{"compound": "Al4PtNiIr4Mn2Hf4", "space_group": "I-42m, tetragonal", "method": "HSE06", "computed bandgap energy [eV]": 0.00}
{"compound": "Hg2Cd3S3Te2", "space_group": "I-4m2, tetragonal", "system": "+2.4% uniaxial strain along [001]", "method": "HSE06", "computed bandgap energy [eV]": 0.64}
{"compound": "C2N2", "space_group": "Pbca", "system": "at 0.5 GPa", "method": "HSE06+D3", "computed bandgap energy [eV]": 6.14}
{"compound": "Au7Si2", "space_group": "P-3m1, trigonal", "method": "WC", "computed bandgap energy [eV]": 0.00}
{"compound": "oxide argyrodite Li6PO5Br", "system": "+1.5% biaxial strain in the (001) plane", "method": "PBEsol", "computed bandgap energy [eV]": 5.17}
{"compound": "Al2PtTa6", "space_group": "P-62m, hexagonal", "method": "LAK", "computed bandgap energy [eV]": 0.00}
{"compound": "Sn4H6Cl10Ge4", "space_group": "P-1, triclinic", "method": "rVV10", "computed bandgap energy [eV]": 1.91}
{"compound": "GaIn3Te2S2", "space_group": "F222, orthorhombic", "system": "at 1.5 GPa", "method": "PBEsol", "computed bandgap energy [eV]": 0.00}
{"compound": "CoBa4", "space_group": "Pm-3m, cubic", "method": "HISS", "computed bandgap energy [eV]": 0.00}
{"compound": "CoCa3O", "space_group": "Pm-3m, cubic", "system": "spins 120° spiral", "method": "HISS", "computed bandgap energy [eV]": 0.00}
{"compound": "palladium silicide", "space_group": "P-62m, hexagonal", "system": "+2% biaxial strain in the (10-10) plane", "method": "HSE06", "computed bandgap energy [eV]": 0.00, "observed": "unstrained Pd2Si (P-62m): band gap = 0 eV (a metal, no gap)"}
{"compound": "CdBa2SeO6", "space_group": "Fm-3m, cubic", "method": "WC", "computed bandgap energy [eV]": 0.00}
{"compound": "2H-WSe2", "space_group": "P63/mmc", "system": "+2.25% shear strain between [1-100] and [11-20]", "method": "HSE06", "computed bandgap energy [eV]": 1.48, "observed": "unstrained WSe2 (2H, P63/mmc): band gap = 1.2 eV"}
{"compound": "Sn4Pt5Ag3Zr4", "space_group": "P-43m, cubic", "method": "PBEsol", "computed bandgap energy [eV]": 0.00}
{"compound": "Al3Fe5", "space_group": "Im-3m, cubic", "system": "+2% biaxial strain in the (001) plane, other dimensions held", "method": "HSE06", "computed bandgap energy [eV]": 0.00}
{"compound": "Sc5P4S", "space_group": "I4/mmm", "system": "at 9 GPa", "method": "HSE06", "computed bandgap energy [eV]": 0.00}